tetragonal barium disulfide in I4/mcm, No. 140; PET-OMat-S (machine-learned potential); volume 28.3 Å³/atom; vs experiment: BaS2 (C2/c): volume 29.04 Å³/atom (diffraction)
tetragonal MnCuFe2Pt2Ni6 in I4mm, No. 107; PBEsol; volume 11.7 Å³/atom
PbBrI in R-3m, at 1 GPa; SevenNet-0+D3(BJ) (machine-learned potential) (remark: without LO-TO splitting); top optical phonon 124 cm-1
orthorhombic Ta-Rh-Pd-Ag compound TaRhPdAg in Pmmm, No. 47; PET-MAD-S 1.6 (machine-learned potential); lowest optical phonon at the zone centre (negative if imaginary) 34.37 cm⁻¹